Al2CoTeO8 (Cmmm) by r²SCAN+rVV10 => largest local spin magnetic moment μ_spin 0.652 μ_B
Sn4NiLa2 (Amm2) by r²SCAN+rVV10 => mean density of states in a window of roughly ±0.2 eV centred on E_F 0.437 states/eV per atom
211 MAX phase AlTa2C, Co-on-Ta substitution (Co(Ta)), substitution level 1/16 by r²SCAN+rVV10 => mean density of states in a window of roughly ±0.4 eV centred on E_F 0.363 states/eV per atom
LiO2 (Pa-3), (001) surface, 4.8 Å film by MACE-MPA-0 (machine-learned potential) => surface energy γ 0.21 J m⁻²
B2 InRh, Ni-on-Rh substitution (Ni(Rh)), with 6.25% nickel by hybrid DFT (HSE06) => mean density of states in a window of roughly ±0.4 eV centred on E_F 0.402 states/eV per atom
MoZrSe3Te (P3m1), S-on-Se substitution (S(Se)) (site 3 of 3), substitution level 1/12 by DFT (LDA) => mean density of states in a window of roughly ±0.4 eV centred on E_F 0.443 states/eV per atom
Cs2BaI4 (C2/m), (010) surface, 10.1 Å film by hybrid DFT (HSE06) => CBM depth below vacuum 1.98 eV
cesium dihydrogen arsenate (Fdd2) by hybrid DFT (HSE06) => a-axis lattice constant 11.29 Å, lattice constant b 11.70 Å, unit-cell edge length c 7.954 Å; vs experimental value: a = 11.103, b = 11.516, c = 7.87 Å (diffraction, on the paper's own axes)
beryllium hydride (I-42d), neutral vacancy on the Be sublattice (V(Be)), supercell of 48 atoms by hybrid DFT (HSE06) => calculated maximum bandgap in the neighbourhood of the Fermi energy 5.170 eV, calculated occupied-unoccupied gap 5.170 eV
La5Mg4Ca(110) slab (P4/mmm), d_slab = 5.6 Å by DFT (PBEsol) => workfunction 3.31 eV
Zn3Ni2PtZr3 (P-62m) by MS-PBEl => calculated band gap 0.00 eV
GaPtSr (P-6m2), Hg-on-Ga substitution (Hg(Ga)), substitution level 1/8 by SCAN => mean density of states in a window of roughly ±0.4 eV centred on E_F 0.543 states/eV per atom